MACE-MPA-0+D3(BJ) (machine-learned potential) predicts that In3GaTe2Se2 (space group Pm) has a formation energy of -0.39 eV/atom.
r2SCAN-L gives KHI2 (space group I4/mcm) a formation energy of -0.94 eV/atom.
vdW-DF2 gives Ca2Hg2Zn3S7 (space group Cm) (remark: doubtful: it includes the strain energy of another functional's geometry) a formation energy of -0.99 eV/atom.
HSE06 predicts that Cu2GeS2Te (space group Imm2) (remark: doubtful: it includes the strain energy of another functional's geometry) has a formation energy of -0.35 eV/atom.
HSE06 predicts that Cu4CoSi2S7 (space group C2) (remark: not the ground state) has a formation energy of -0.66 eV/atom.
optB86b-vdW predicts that CdZn3Se2Te2 (space group Amm2) (remark: doubtful: it includes the strain energy of another functional's geometry) has a formation energy of -0.49 eV/atom.
HSE06 predicts that Sr2Cu (space group Pnma) (remark: doubtful: it includes the strain energy of another functional's geometry) has a formation energy of -0.05 eV/atom.
r²SCAN predicts that Mg2Cd2SeTe3 (space group Pm) has a formation energy of -0.87 eV/atom.
MS1 predicts that MgPb2S3 (space group Immm) (remark: doubtful: it includes the strain energy of another functional's geometry) has a formation energy of -0.78 eV/atom.
PET-OMat-S (machine-learned potential) gives Ba6Sn3Al2In (space group Cm) a formation energy of -0.38 eV/atom.
r²SCAN predicts that Ba3CaTe3Se (space group Amm2) has a formation energy of -2.09 eV/atom.
PET-OMat-S (machine-learned potential) gives Mg2Pd (space group I4/mcm) a formation energy of -0.54 eV/atom.
PBEsol predicts that Y5ScAs3Te3 (space group Cm) has a formation energy of -1.53 eV/atom.
PBEsol+D3 predicts that Cd5HgS3Te3 (space group Cm) (remark: doubtful: it includes the strain energy of another functional's geometry) has a formation energy of -0.41 eV/atom.
r2SCAN+SOC gives Ga2Al2NP3 (space group Cm) a formation energy of -0.63 eV/atom.
SOGGA predicts that InAu2SnBi (space group C2/m) (remark: doubtful: it includes the strain energy of another functional's geometry) has a formation energy of -0.12 eV/atom.
MACE-MPA-0 (machine-learned potential) gives V4Se7S (space group P3m1) (remark: doubtful: it includes the strain energy of another functional's geometry) a formation energy of -0.71 eV/atom.
BEEF-vdW predicts that ScNiAlN (space group P4/nmm) (remark: doubtful: it includes the strain energy of another functional's geometry) has a formation energy of -0.91 eV/atom.
PET-OMat-S (machine-learned potential) predicts that CuInS2 (space group Pnma) has a formation energy of -0.42 eV/atom. In the lab, CuInS2 (I-42d) shows a formation enthalpy of -222 kJ/mol, or -0.574 eV per atom (give or take 0.034, from 902 to 1,110 K, by Knudsen-cell mass spectrometry).
mBEEF gives ZrSn3O8 (space group I-42m) a formation energy of -2.19 eV/atom.
r²SCAN predicts that Mn4Co3Ni (space group P4/mmm) has a formation energy of -0.20 eV/atom.
r2SCAN+SOC predicts that AuAg5 (space group P4/mmm) (remark: doubtful: it includes the strain energy of another functional's geometry) has a formation energy of -0.03 eV/atom.
PBEsol gives In2GaAlN2P2 (space group P1) (remark: doubtful: it relaxed to a cell whose proportions differ from the given one's by over 8%) a formation energy of -0.23 eV/atom.
r2SCAN+SOC predicts that Zn3S2Te (space group Imm2) has a formation energy of -0.81 eV/atom.
r²SCAN predicts that KAg2VO4 (space group I-42m) has a formation energy of -1.64 eV/atom.
mBEEF predicts that scandium monoantimonide (ScSb) (space group P6_3/mmc) (remark: doubtful: it includes the strain energy of another functional's geometry) has a formation energy of -1.03 eV/atom. When ScSb (Fm-3m) is measured, the formation enthalpy is -224 kJ/mol (298 K, direct synthesis calorimetry).
PET-OMAD-S (machine-learned potential) gives SrCaCu4Al6 (space group P6/mmm) a formation energy of -0.30 eV/atom.
PET-OMat-S (machine-learned potential) predicts that RbCdSbCl6 (space group P312) has a formation energy of -1.40 eV/atom.
SOGGA predicts that YZnAsO (space group R-3m) (remark: doubtful: it includes the strain energy of another functional's geometry) has a formation energy of -1.81 eV/atom.
rVV10 gives a 2D form of Nb2WS5Se (space group Cm) (1 layer) a formation energy of -0.91 eV/atom.
PET-MAD-S 1.6+D3(BJ) (machine-learned potential) predicts that GaGeS3 (space group P-31m) has a formation energy of -0.57 eV/atom.
r²SCAN predicts that Cd2Hg2Zn4SeS7 (space group Pm) (remark: doubtful: it includes the strain energy of another functional's geometry) has a formation energy of -0.69 eV/atom.